Computed values

Calculations on a (100)-oriented film of SrO2 (~10 Å thick, outermost O replaced by Se) with HISS yield a theoretical Eg (direct) of 3.230 eV.
With HISS, we obtain for the (100) surface of Mg2CdZn2Se5 (Imm2) (8.2 Å film) a theoretical Eg (direct) of 3.439 eV.
With mTASK, we obtain for tetragonal Tl2PdBr2Cl4 (I4/mmm, tetragonal) a theoretical Eg (direct) of 1.698 eV.
Calculations on an ultrathin sheet of trigonal ZnPbSeTe (P3m1, trigonal) (1-layer) with HSEsol yield a theoretical Eg (direct) of 1.894 eV.
With HSE06 hybrid DFT, we obtain for a (100)-oriented surface of orthorhombic PbSbO2I (Cmcm, orthorhombic) (11.5 Å slab) a theoretical Eg (direct) of 2.395 eV. In experiments on bulk PbSbO2I (alloy, I4/mmm), the band gap is 2.48 eV (UV/Vis diffuse reflectance).
Calculations on a (010)-oriented surface of monoclinic SnPbS2 (C2/m, monoclinic) (4.1 Å slab) with HISS yield a theoretical Eg (direct) of 2.479 eV.
Calculations on an ultrathin sheet of orthorhombic SiS (Cmc21, orthorhombic) (4-layer slab) with r2SCAN meta-GGA (remark: doubtful: the cells may differ in a second way, such as a distortion that only some of them made, so their differences needn't come from the stated change) yield a theoretical Eg (direct) of 0.354 eV.
Calculations on orthorhombic BeCsF3 (P212121, orthorhombic) with TASK yield a theoretical Eg (direct) of 10.66 eV.
With DFT (PBEsol), we obtain for the (100) surface of In2GaAs2Sb (I-4m2) (10.7 Å film) a theoretical Eg (direct) of 0.373 eV.
Calculations on the (010) surface of Ga2O3 (Pbcn) (5.0 Å film) with TM yield a theoretical Eg (direct) of 1.432 eV. As measured, bulk Ga2O3 (β, monoclinic, C2/m) has a smallest direct gap of 4.76 eV.
With DFT (PBEsol), we obtain for the (100) surface of HfGeO4 (P4/nbm) (5.1 Å film) a theoretical Eg (direct) of 3.674 eV.
Calculations on a (100)-oriented surface of orthorhombic Al3B2As5 (Imm2, orthorhombic) (3.7 Å slab) with GAM yield a theoretical Eg (direct) of 1.558 eV.
With HSE06 hybrid DFT, we obtain for orthorhombic Sr3As2 (Immm, orthorhombic) a theoretical Eg (direct) of 0.813 eV.
Calculations on a (110)-oriented surface of orthorhombic CuSbTe (Pnma, orthorhombic) (8.2 Å slab) with DFT-LDA yield a theoretical Eg (direct) of 0.677 eV.
With HSE12, we obtain for a (11-20)-oriented surface of trigonal SrCsSbBr6 (P312, trigonal) (15.2 Å slab) (remark: doubtful: the cells may differ in a second way, such as a distortion that only some of them made, so their differences needn't come from the stated change) a theoretical Eg (direct) of 3.755 eV.
With HSE06 hybrid DFT, we obtain for a (100)-oriented surface of triclinic H2InPO5 (P-1, triclinic) (10.4 Å slab) a theoretical Eg (direct) of 3.588 eV.